DFT results

Ti3Nb2N5 (R-3m)
functional: DFT (PBE)
heat of formation: -1.45 eV atom⁻¹

CaInCo2Al8 (Cmmm)
functional: DFT (PBE)
ρ_calc: 3.699 g cm⁻³
⟨dNN⟩: 2.537 Å
a: 7.916 Å
b: 14.29 Å
c lattice constant: 3.879 Å
average In-site bond length (2 nearest neighbors): 2.455 Å

B1 ScS, (001) biaxial strain, ε = -1%
functional: WC
volume per atom: 16.9 Å3/atom
experiment: unstrained ScS (Fm-3m): volume 17.23 Å³/atom (diffraction)

Mg3Zn4O7 (R3m), R3m-ordered, unlike-pair fraction 14%
functional: DFT (PBE)
heat of formation: -1.95 eV atom⁻¹

AlSb (Pmmn), +1.6% biaxial strain in the (100) plane, other dimensions held
functional: DFT (PBE)
lowest ω_opt(Γ) (< 0 if imaginary): 24.00 cm⁻¹

Mg14AgSb (P-6m2), uniaxial strain ∥ [0001]: +1%
functional: TPSS
average DOS within approximately ±0.4 eV of the Fermi level: 0.382 states/eV per atom

MnPS3 (C2/m), uniaxial strain ∥ [010]: -1.5%
functional: rev-vdW-DF2
electron effective mass: 1.88 mₑ

AgCuCoSn (F-43m), pressure: 7.5 GPa
functional: WC
remark: doubtful
largest single-site spin moment (m_max): 0.141 μB

SnGeO4 (Pnc2), (001) biaxial strain, ε = +1.5%
functional: DFT (PBEsol)
volume per atom: 10.8 Å3/atom

CsLaNb2O7 (P4/mmm), -1% uniaxial strain along [100]
functional: DFT (PBE)
volume per atom: 16.0 Å3/atom
experiment: unstrained CsLaNb2O7 (P4/mmm): volume 15.49 Å³/atom (296 K, diffraction)

PtCu2 (P-3m1)
functional: DFT (PBEsol)
⟨dNN⟩: 2.534 Å
a: 2.663 Å
c lattice constant: 6.240 Å
average Cu-site bond length (12 nearest neighbors): 2.611 Å

alpha-AlPO4, uniaxial strain ∥ [11-20]: +1.5%
functional: DFT (LDA)
volume per atom: 12.3 Å3/atom
experiment: unstrained AlPO4 (P3121): volume 12.89 Å³/atom (diffraction)